Formula, Symmetry, Case, Functional, Remark, Result, experiment
monoclinic Ge8Se7Te, "C2/m, monoclinic", -, PET-OMAD-S (machine-learned potential), -, compression modulus 61 GPa, -
trigonal Ti4Ga2CN, "P-3m1, trigonal", -, GGA-PBEsol, -, D_calc 5.692 g/cm3; ⟨d_NN⟩ 2.252 angstrom; unit cell dimension a 3.019 angstrom; c-axis lattice parameter 13.19 angstrom; avg. NN distance at the Ga site (12 neighbors) 2.900 angstrom, -
hexagonal LaY, "P-6m2, hexagonal", under 8 GPa, LDA, -, unit cell dimension a 3.352 angstrom; c-axis lattice parameter 5.471 angstrom; D_calc 7.108 g/cm3; ⟨d_NN⟩ 3.351 angstrom; distance from yttrium to the closest atom in its first coordination shell 3.351 angstrom; first-shell Y bond distance (max.) 3.352 angstrom, -
rhombohedral MgZn4S4Se, "R3m, rhombohedral", -, GGA-PBEsol, -, unit cell dimension a 3.865 angstrom; c-axis lattice parameter 47.52 angstrom; D_calc 3.996 g/cm3; ⟨d_NN⟩ 2.342 angstrom; distance from sulfur to the closest atom in its first coordination shell 2.310 angstrom; first-shell S bond distance (max.) 2.453 angstrom, -
K2PdBr4, P4/mmm, -, r²SCAN, -, E_f -1.46 eV/atom, "formation enthalpy = -938.1 kJ/mol (298.15 K, National Bureau of Standards selected thermochemical value)"
zinc-blende CdTe, F-43m, -, PET-OMAD-S+D3(BJ) (machine-learned potential), -, compression modulus 45 GPa, bulk modulus = 42.4 GPa
monoclinic InGa2N3, "Cm, monoclinic", "(001) biaxial strain, ε = -3%", PET-OMAD-S (machine-learned potential), -, mean atomic volume 12.3 Å3/atom, -
cubic CsTlBr3, "Fm-3m, cubic", constrained to the CsTlCl3 lattice, LDA, -, ⟨d_NN⟩ 2.926 angstrom; avg. NN distance at the Br site (2 neighbors) 2.703 angstrom, -
monoclinic Ir2PtNiSi4, "Pm, monoclinic", "(001) biaxial strain, ε = -2%", PET-OMat-S (machine-learned potential), -, ΔE vs. the undeformed cell 11.66 meV/atom; ⟨σ_∥⟩ (tension positive) -6.749 GPa, -
pyrochlore Lu2Zr2O7, -, -, GGA-PBEsol, -, hole effective mass (harmonic mean over directions) 1.221 m0; isotropic shear modulus μ (Hill approximation) 92.00 GPa; VRH-averaged elastic modulus E 235.6 GPa; elastic constant C11 321.5 GPa; elastic constant C12 107.1 GPa, -
tetragonal ScCuTi2O6, "I-42m, tetragonal", -, optB88-vdW, doubtful, electron effective mass 1.60 m0, -
orthorhombic Co3Ni2Si10, "Immm, orthorhombic", "(001) biaxial strain, ε = +2%", GFN1-xTB (tight binding), -, ΔE vs. the undeformed cell 5.951 meV/atom; ⟨σ_∥⟩ (tension positive) 3.049 GPa, -
hexagonal NbRuN2, "P-6, hexagonal", under 1.5 GPa, vdW-DF, -, "near-Fermi-level density of states (DOS, window half-width ≈ 0.4 eV) 0.622 states/eV per atom", -
rhombohedral HfSnS4, "R-3m, rhombohedral", -, PET-OMat-S (machine-learned potential), -, mean atomic volume 22.3 Å3/atom, -
rocksalt CaTe, -, -, LDA, -, calculated direct band gap 2.466 eV, -
orthorhombic In2GaAlAs4, "Pmm2, orthorhombic", "(010) biaxial strain, ε = +3.6%", GGA-PBEsol, -, ΔE vs. the undeformed cell 23.31 meV/atom; ⟨σ_∥⟩ (tension positive) 4.013 GPa, -
4H-Ge, "P63/mmc, hexagonal", "(0001) biaxial strain, ε = -2%", Tersoff (force field), without LO-TO splitting, highest phonon wavenumber at q = 0 (without LO–TO splitting) 348 cm^-1, "unstrained Ge (diamond cubic, Fd-3m): highest zone-centre phonon = 300.5 cm⁻¹ (300 K, micro-Raman spectroscopy)"
trigonal Cd2HgS3, "P3m1, trigonal", "biaxially strained by +2% in the (0001) plane, cell otherwise fixed", GGA-PBE, doubtful: the gap is so narrow that the bands may be inverted, electron effective mass 0.04 m0, -
monoclinic Na2H8AsPO10, "Pm, monoclinic", under 9 GPa, r²SCAN, doubtful, hole effective mass (harmonic mean over directions) 5.922 m0, -
monoclinic Ni3In2Bi2, "C2/m, monoclinic", "(010) biaxial strain, ε = +1.2%", MACE-MPA-0 (machine-learned potential), -, ΔE vs. the undeformed cell 1.297 meV/atom; ⟨σ_∥⟩ (tension positive) 0.842 GPa, -
TlGaSSe, -, sheet, PBE+D4, doubtful, ionization energy 5.69 eV, -
trigonal Cd5ZnS3Se3, "P3m1, trigonal", -, GGA-PBEsol, -, mean atomic volume 25.4 Å3/atom, -
rhombohedral SrPbO2, "R-3m, rhombohedral", under 4 GPa, GGA-PBEsol, -, compression modulus 118 GPa, -
rhombohedral Sn3Ge3As8, "R-3m, rhombohedral", under 1 GPa, GGA-PBE, -, calculated band gap 0.00 eV, -